Computed values

[r2SCAN+D3(BJ)] orthorhombic NbSn (Cmcm): N(E) within ~0.4 eV of E_F = 0.512 states/eV per atom
[rev-vdW-DF2] monoclinic ordered SnSe1.5Te0.5 (Pm), 2D sheet, 2-layer-thick film: N(E) within ~0.2 eV of E_F = 0.142 states/eV per atom
[PBEsol+D3(BJ)] monoclinic Rb5SrK2Zn4Ge4 (Cm), dopants on mutually distant sites (remark: doubtful): total spin moment m_s of the cell = 0.000 Bohr magnetons
[GGA-PBEsol] BaCaZn, (100)-oriented film, approximately 14 Å thick, indexed in the ordered unit cell, with Mg on the outermost Ca sites: workfunction = 2.8 eV
[r2SCAN+D3(BJ)] tetragonal ZrOTe (P4/nmm), I atom occupying a Te lattice site, 1 out of 8: substitutional energy = 0.1 eV
[r2SCAN meta-GGA] body-centered cubic vanadium metal, substitutional Pd dopant, 1 out of 32: cell parameter a = 2.984 Å, mean distance between the dopant and its 8 nearest neighbours = 2.641 Å, change in cell volume per atom = 0.165 %
[r2SCAN meta-GGA] rhombohedral Al6BP7 (R3m), Se atom occupying a P lattice site (site 4 of 7), 1 out of 21 (remark: doubtful): total spin moment m_s of the cell = 0.441 Bohr magnetons, largest atomic spin magnetic moment = 0.011 Bohr magnetons
[HSE06+D3] orthorhombic Au2AlGaS4 (I222): density ρ = 5.830 g/cm3, ⟨d_NN⟩ = 2.293 Å, cell parameter a = 6.069 Å, b-axis length = 6.409 Å, c-axis length = 9.064 Å, Al–neighbour distance averaged over the 4 closest atoms = 2.278 Å
[WC] Mg3RhAg2 (P4/mmm) (remark: doubtful: it includes the strain energy of another functional's geometry): E_f = -0.3 eV per atom
[GGA-PBEsol] (100) tetragonal Hf2Al surface (I4/mcm), thickness t = 13.5 Å: E_surf = 2.2 J/m2
[r2SCAN+D3(BJ)] Al2AsSb (Cm), Bi substituting for Sb (site 1 of 3), 1 in 8: N(E) within ~0.4 eV of E_F = 0.282 states/eV per atom
[r2SCAN+D3(BJ)] rhombohedral tin sesquiselenide (Sn2Se3) (R-3m), 2D sheet, thickness 1 layer: E_f = -0.4 eV per atom
[r2SCAN meta-GGA] Ti (P6/mmm), (10-11) surface, 20.5 Å film: workfunction = 4.0 eV [expt.: Ti (P63/mmc): work function 4.3 eV (typical literature value)]
[PET-MAD-S 1.6 (machine-learned potential)] Cd4Sn2SeS7 (Pm): E_f = -0.7 eV per atom
[r2SCAN meta-GGA] tetragonal Cs2CuMnCl6 (I4/mmm): largest atomic spin magnetic moment = 4.223 Bohr magnetons
[r2SCAN meta-GGA] rhombohedral Ti3CuAg2S8 (R-3m): N(E) within ~0.4 eV of E_F = 0.328 states/eV per atom, elastic stiffness coefficient c11 = 126.3 GPa, elastic stiffness coefficient c12 = 65.82 GPa, elastic stiffness coefficient c13 = 61.28 GPa, elastic stiffness coefficient c33 = 126.7 GPa, elastic stiffness coefficient c44 = -6.30 GPa
[HISS] SrMg4 (I4/m), (100) surface, 10.8 Å film (remark: doubtful: it includes the strain energy of another functional's geometry): E_surf = 0.5 J/m2
[HSE06 hybrid DFT] orthorhombic NaCuZrS3 (Cmcm): theoretical largest gap near E_F = 1.461 eV, theoretical gap between the highest occupied and lowest unoccupied levels = 1.461 eV [expt.: band gap 1.4 eV (powder, diffuse reflectance)]
[r2SCAN+rVV10] (110) cubic MgYNiCu surface (F-43m), thickness t = 4.6 Å: workfunction = 3.0 eV
[GGA-PBEsol] NbMo7 (R-3m), neutral Nb vacancy, 32-atom cell, Mo-rich: ΔE_f = 3.2 eV
[r2SCAN meta-GGA] W2AlGaSe8 (Cm): mean atomic volume = 22 Å^3/atom
[GW (G0W0@r2SCAN)] wurtzite-stannite CZSiS, Zr atom occupying a Zn lattice site, 1 out of 4: theoretical largest gap near E_F = 1.503 eV [expt.: undoped Cu2ZnSiS4 (orthorhombic, wurtzite-derived, Pmn21): band gap 3.04 eV]
[rVV10] HBiSe2O6 (Cmc21), sheet, 3 layers (remark: doubtful): EA = 3.0 eV
[EAM (force field)] tetragonal MgPt8 (I4/mmm): VRH shear modulus G = 53.50 GPa, polycrystalline Young's modulus (Hill) = 149.4 GPa, elastic stiffness coefficient c11 = 308.9 GPa, elastic stiffness coefficient c12 = 183.9 GPa, elastic stiffness coefficient c13 = 218.6 GPa, elastic stiffness coefficient c33 = 306.2 GPa